scandium aluminate in Imma by LDA → direction-averaged hole mass mh (harmonic mean) 1.264 m₀
MgNa₂SnSe₄ (magnesium sodium tin selenide) in C2/m by PET-OMAD-S (machine-learned potential) → bulk modulus K 38 GPa
gallium nitride in P6₃/mmc by optB88-vdW → electron band mass 0.19 m₀; vs observed: GaN (P63mc): electron mass = 0.2 m_e
ordered W₀.₂₅Mo₀.₇₅STe in Pm, +3% (001) biaxial strain, out-of-plane dimension fixed by PBE → electron band mass 0.72 m₀
LuCo3B2 in P6/mmm by PBEsol → mass density 10.05 g/cm^3, average nearest-neighbour interatomic distance 2.181 Å, unit cell dimension a 4.894 Å, unit-cell parameter c 2.975 Å, mean distance between the lutetium site and the 20 closest atoms 2.863 Å; vs observed: a = 4.959, c = 3.035 Å (diffraction)
YGaAlN₃ (yttrium gallium aluminum nitride) in P2₁ by PBE → calculated bandgap energy 2.48 eV
TaNb3P4 in C2, +0.75% uniaxial strain along [100] by mBJ → calculated bandgap energy 0.00 eV
ZrNbO4 in P21212 by r2SCAN (remark: doubtful: a missing or small moment may come from starting with too little spin, or none) → mean density of states in a window of roughly ±0.4 eV centred on EF 0.471 states/eV per atom
ordered CdS₀.₆Se₀.₄ in I4̄m2 by r2SCAN → unit cell dimension a 4.236 Å, unit-cell parameter c 29.84 Å, mass density 5.063 g/cm^3, average nearest-neighbour interatomic distance 2.582 Å
Pt₅SnSi (platinum tin silicide) in P4/mmm by LDA → V/N 15.5 Å³/atom
Re₃Mn₃Pt₂ intermetallic in P6̄m2 by LDA → V/N 13.0 Å³/atom
fluorite-type PtGa2 in Fm-3m by MS2 → formation energy per atom -0.60 eV atom⁻¹
Mg₃SeTe₂ in P3m1, biaxial ε∥ = -0.5%, (0001) plane by CHGNet 0.3.0+D3(BJ) (machine-learned potential) → V/N 30.2 Å³/atom
B2 cobalt aluminide by PW91 → ΘD (elastic) 611.6 K; vs observed: Debye temperature = 630 K (calorimetric, adiabatic low-temperature calorimetry)
MnHg2Pb2 in Fmmm by MACE-MPA-0 (machine-learned potential) → bulk modulus K 34 GPa
NaCl-type strontium oxide, -1% uniaxial strain parallel to [001] by SCAN → calculated Eg (direct) 3.866 eV; vs observed: SrO (Fm-3m): smallest direct gap = 5.79 eV (at X, at an unstated temperature, by optical measurements, on a single crystal)
HfSi₅N₈ in I4̄ by LDA (remark: doubtful: it includes the strain energy of another functional's geometry) → formation energy per atom -1.29 eV atom⁻¹
Ru₂CoPtAl₄ intermetallic in Cmmm by LDA → calculated bandgap energy 0.00 eV
CaLa₂Zr intermetallic in P3̄m1 by PET-OMAD-S (machine-learned potential) → formation energy per atom 0.16 eV atom⁻¹
LaYSi₂O₇ in C2 by PBEsol (remark: doubtful) → direction-averaged hole mass mh (harmonic mean) 2.422 m₀
Ta3NbRu4 in I4/mmm, +2.4% uniaxial strain along [001] by PBE (remark: doubtful) → strain energy 5.482 meV per atom
Zn₆S₅Te in Cm by HSE06@PBE → calculated Eg (direct) 1.640 eV
ordered Zr₀.₂₅Ti₀.₇₅Si₀.₇₅Ge₀.₂₅ in Pm by r2SCAN → mean density of states in a window of roughly ±0.2 eV centred on EF 0.273 states/eV per atom
ordered InTe₀.₅S₀.₅ in R3̄m by PBEsol → unit cell dimension a 4.168 Å, unit-cell parameter c 20.05 Å, mass density 6.430 g/cm^3, average nearest-neighbour interatomic distance 2.882 Å, d_min(In–first shell) 2.830 Å, longest In–neighbour distance in the first coordination sphere 3.036 Å
A-type yttria in P3̄m1, shear strain of +3% between the [112̄0] and [0001] directions by PBEsol → static dielectric constant 19.3; vs observed: Y2O3 (Ia-3): static permittivity = 15 (gate dielectric)
2H-WSSe, +2% (0001) biaxial strain, out-of-plane dimension fixed by GFN1-xTB (tight binding) (remark: doubtful: it relaxed to a cell whose proportions differ from the given one's by over 8%; without LO-TO splitting) → highest Γ-point phonon frequency 410 cm-1; vs observed: WSSe (P3m1): highest zone-centre phonon = 422 cm⁻¹ (film, 1 layer, 10 K, Raman)
InGa₂Al₃N₆ (indium gallium aluminum nitride) in P3m1, biaxial ε∥ = -0.8%, (101̄0) plane by PBE (remark: doubtful) → mean electronic dielectric constant ε∞ 5.545, long-wavelength index of refraction (isotropic average) 2.355
silicon tetrabromide in P2₁/c by rev-vdW-DF2 → V/N 32.7 Å³/atom; vs observed: volume = 33.91 Å³/atom (147 K, diffraction)
Bi₄PO₄Cl in C2/m by PBEsol → formation energy per atom -0.97 eV atom⁻¹
ordered Ba₀.₅Ca₀.₅MnBi₂ in P4mm, biaxial ε∥ = +2%, (100) plane by r2SCAN (remark: not the ground state) → net magnetic moment μ 1.10 μ_B/atom
PdNiGe2 in Pmn21, +2.4% uniaxial strain along [010] by PET-OMat-S (machine-learned potential) → V/N 15.3 Å³/atom
CaCdCl₄ (calcium cadmium chloride), two-dimensional crystal by PBE → valence band maximum below the vacuum level 8.05 eV